{"formula": "LiNbO₂", "sg": "P6₃/mmc", "case": "-1.2% uniaxial strain along [0001]", "xc": "DFT (PBEsol)", "me* [m0]": 1.59}
{"formula": "ordered SnGe₀.₅Si₁.₅N₄", "sg": "Pm", "case": "+2.4% uniaxial strain along [001], other dimensions held", "xc": "DFT (PBE)", "remark": "doubtful: the cell isn't fully relaxed", "me* [m0]": 0.31}
{"formula": "YLuSi2O7", "sg": "C2/m", "case": "-1% biaxial strain in the (100) plane", "xc": "DFT (PBEsol)", "me* [m0]": 0.48}
{"formula": "ClPSi", "sg": "P1", "case": "-1.6% uniaxial strain along [001]", "xc": "PBE+D3(BJ)", "remark": "doubtful: it relaxed to a cell whose proportions differ from the given one's by over 8%", "me* [m0]": 0.84}
{"formula": "S₃SiZn", "sg": "Cc", "xc": "DFT (PBE)", "remark": "doubtful", "me* [m0]": 0.63}
{"formula": "GaTe", "case": "two-dimensional structure, -1% biaxial strain in its plane", "xc": "r2SCAN+rVV10", "me* [m0]": 0.28}
{"formula": "Ga₃LiNa₂S₃Se₃", "sg": "P31c", "xc": "DFT (PBE)", "me* [m0]": 0.43}
{"formula": "AsGa₂InSb₂", "sg": "P3m1", "case": "at 6 GPa", "xc": "DFT-LDA", "remark": "doubtful: the gap is so narrow that the bands may be inverted", "me* [m0]": 0.03}
{"formula": "ordered Sr₀.₅Ca₀.₅SnO₃", "sg": "Fm3̄m", "case": "at 7.5 GPa", "xc": "DFT (PBEsol)", "me* [m0]": 0.24}
{"formula": "GeO₅Y₂", "sg": "C2/c", "case": "+1.6% biaxial strain in the (001) plane, other dimensions held", "xc": "DFT (PBE)", "me* [m0]": 0.46}
{"formula": "ordered BaZr₀.₅Ti₀.₅O₃", "sg": "Fm3̄m", "xc": "GLLB-SC", "me* [m0]": 0.78}
{"formula": "NaCl-type AgCl", "expt.": "electron mass = 0.3988 m_e (cyclotron resonance)", "xc": "DFT (PBE)", "me* [m0]": 0.27}
{"formula": "ordered Ge₀.₃Si₀.₇", "sg": "Imm2", "case": "-1.5% biaxial strain in the (001) plane", "xc": "GFN1-xTB (tight binding)", "remark": "doubtful: the gap is so narrow that the bands may be inverted", "me* [m0]": 0.31}
{"formula": "CdS", "sg": "P6₃mc", "expt.": "CdS (phase not stated): electron mass = 0.2 m_e (isotropic)", "xc": "DFT (PBEsol)", "me* [m0]": 0.11}
{"formula": "Ge₄HfN₈Si", "sg": "R3m", "xc": "DFT (PBEsol)", "me* [m0]": 0.27}
{"formula": "ordered Ga₁.₅Al₀.₅O₃", "sg": "Cm", "case": "+3% shear strain between [100] and [010]", "xc": "WC", "me* [m0]": 0.26}
{"formula": "C₂Na₂Pd", "sg": "P3̄m1", "case": "+2.4% biaxial strain in the (0001) plane", "xc": "WC", "me* [m0]": 0.23}
{"formula": "O₆PbSrTi₂", "sg": "P4/mmm", "case": "+0.75% biaxial strain in the (001) plane", "xc": "DFT (PBE)", "remark": "doubtful: the result may have an error that comes from the set-up or the analysis", "me* [m0]": 0.66}
{"formula": "MgOSSr", "sg": "R3m", "case": "at 12 GPa", "xc": "DFT (PBEsol)", "remark": "doubtful", "me* [m0]": 0.35}
{"formula": "LuInGa2O6", "sg": "R3", "case": "+1.6% biaxial strain in the (0001) plane", "xc": "DFT (PBEsol)", "me* [m0]": 0.25}
{"formula": "ordered AgTa₀.₅Nb₀.₅O₃", "sg": "R3", "xc": "DFT (PBE)", "me* [m0]": 0.85}
{"formula": "ordered Ga₀.₅Al₀.₅N", "sg": "Pmn2₁", "case": "+1.6% biaxial strain in the (001) plane", "xc": "DFT (PBE)", "me* [m0]": 0.23}
{"formula": "ordered Sn₀.₂₅Si₀.₇₅O₂", "sg": "Immm", "xc": "DFT (PBEsol)", "me* [m0]": 0.33}
{"formula": "SeSiSr₃", "sg": "P3m1", "xc": "PBE+D3(BJ)", "me* [m0]": 0.19}
{"formula": "beta-LaSc3B4O12", "sg": "R32", "case": "-3% uniaxial strain along [1-100], other dimensions held", "xc": "DFT (PBEsol)", "me* [m0]": 5.25}
{"formula": "S₃W", "sg": "P2₁/c", "xc": "r2SCAN meta-GGA", "me* [m0]": 0.43}
{"formula": "In3Al2GaSe6", "case": "sheet", "xc": "DFT (PBEsol)", "me* [m0]": 0.19}
{"formula": "AlAsS₂Se₂", "sg": "P4̄", "xc": "PBE+D3(BJ)", "remark": "doubtful: the differences between the cells may be largely numerical noise or rounding", "me* [m0]": 0.73}
{"formula": "GeO₂Zn", "sg": "Cm", "case": "on the lattice of SnGeO2", "xc": "DFT-LDA", "remark": "doubtful: the gap is so narrow that the bands may be inverted", "me* [m0]": 0.17}
{"formula": "AlLaO₆Sc₂", "sg": "P3m1", "xc": "DFT (PBE)", "me* [m0]": 1.97}
{"formula": "MgZnAl4Te8", "sg": "F-43m", "xc": "DFT (PBEsol)", "me* [m0]": 0.60}
{"formula": "AsI₃", "sg": "R3̄", "case": "at 2 GPa", "xc": "r2SCAN meta-GGA", "me* [m0]": 0.44}